First-principles data

[PBEsol] AsSbSeTe2, two-dimensional (2D) nanosheet: calculated smallest direct gap = 0.552 eV
[PBEsol] cubic perovskite calcium ruthenium trioxide: formation energy from the elements = -1.75 eV per atom
[LDA] GeSi5N8 in R-3m, no. 166 (remark: doubtful: it includes the strain energy of another functional's geometry): formation energy from the elements = -1.13 eV per atom
[r2SCAN] TiYAl2O6 in P4/mmm, no. 123: net spin moment = 0.10 μ_B/atom
[MACE-MPA-0 (machine-learned potential)] WMoN2 in P3m1, no. 156, +0.75% uniaxial strain along [0001]: mean atomic volume = 11.9 Å3/atom
[LDA] InScO3 in P6_3/mmc, no. 194, on the lattice of InGaO3: mean distance to the closest neighbouring atom = 1.996 Å, average distance from the Sc site to its 5 nearest neighbors = 1.949 Å
[PBE] Nd5Mn14B10 in Fmmm, no. 69: mean atomic volume = 12.5 Å3/atom
[PBEsol] Ag3Cu3Sn2 in Pmm2, no. 25, -2% biaxial strain in the (001) plane: lattice constant a = 4.400 Å, lattice parameter b = 5.685 Å, cell length c = 5.114 Å, ρ = 9.757 g/cc, mean distance to the closest neighbouring atom = 2.717 Å, minimum first-shell distance around Ag = 2.715 Å
[r²SCAN+D3(BJ)] NbWSe4 in P-3m1, -1.6% biaxial strain in the (0001) plane: mean atomic volume = 20.7 Å3/atom
[GFN1-xTB (tight binding)] wurtzite GaAs in P63mc (remark: without LO-TO splitting): highest phonon wavenumber at q = 0 (without LO–TO splitting) = 216 cm^-1; vs observed: GaAs (P63mc): highest zone-centre phonon 267 cm⁻¹ (nanostructure, Raman scattering at room temperature)
[GFN1-xTB (tight binding)] titanium(IV) oxide (anatase), +1% uniaxial strain along [110], other dimensions held: strain energy per atom = 0.832 meV/atom, axial stress under uniaxial loading (tensile positive) = 2.571 GPa
[PBEsol] VNiSi in F-43m: single-crystal elastic constant C12 = 141.5 GPa, single-crystal elastic constant C44 = 92.70 GPa, largest local spin magnetic moment μ_spin = 0.742 μB, isotropic Poisson ratio (VRH) = 0.310, longitudinal sound velocity v_l (polycrystalline) = 7.112 km/s, polycrystalline transverse sound velocity = 3.728 km/s
[PBE+D3(BJ)] In2SbAs in F-43m, no. 216 (remark: doubtful: it includes the strain energy of another functional's geometry): formation energy from the elements = -0.08 eV per atom
[LDA] Cd2Zn2S3Se in Pmm2: formation energy from the elements = -0.72 eV per atom
[LDA] Sn in Pm-3m: mean atomic volume = 27.2 Å3/atom; vs observed: Sn (I41/amd): volume 27.05 Å³/atom (diffraction)
[PBE+D3(BJ)] Hf2ZrSe3Te3 in Cm, no. 8, -2% uniaxial strain along [010]: maximum first-shell bond length around hafnium = 2.879 Å, mean lateral strain ε_lat = 0.415 %
[r2SCAN] BiAlO3 in R3m, +3% biaxial strain in the (0001) plane, other dimensions held: hole effective mass (harmonic mean over directions) = 1.399 mₑ, strain energy per atom = 22.29 meV/atom, average in-plane stress (σ_xx + σ_yy)/2 (tensile > 0) = 10.41 GPa
[PET-OMat-S (machine-learned potential)] Mg2SiGeO6 in R3: mean atomic volume = 9.6 Å3/atom
[LAK] Pt2NiSi6 in P-3m1, no. 164 (remark: doubtful: it includes the strain energy of another functional's geometry): formation energy from the elements = -0.26 eV per atom
[rSCAN] alpha-quartz silicon(IV) oxide (remark: doubtful: it includes the strain energy of another functional's geometry): formation energy from the elements = -3.07 eV per atom; vs observed: formation enthalpy -910.94 kJ/mol (alpha quartz)
[r²SCAN+D3(BJ)-ATM] spinel Y2CdS4: lowest q = 0 optical phonon frequency ν_opt (minus sign if imaginary) = 58.87 cm^-1, average ε_∞ = 5.546, directionally averaged long-wavelength refractive index = 2.355, birefringence (n_e − n_o) = 0.000
[MACE-MPA-0 (machine-learned potential)] cadmium monosulfide in P6_3mc, no. 186, on the lattice of CdSe (remark: without LO-TO splitting): highest phonon wavenumber at q = 0 (without LO–TO splitting) = 227 cm^-1; vs observed: CdS (F-43m): highest zone-centre phonon 246 cm⁻¹ (film, 4.1 nm, 100 K, in situ resonant Raman)
[PBE] ReTeMoO9 in Amm2: formation energy from the elements = -1.38 eV per atom
[MACE-MPA-0 (machine-learned potential)] CdZnGeO4 in Imma, no. 74: lowest q = 0 optical phonon frequency ν_opt (minus sign if imaginary) = 88.29 cm^-1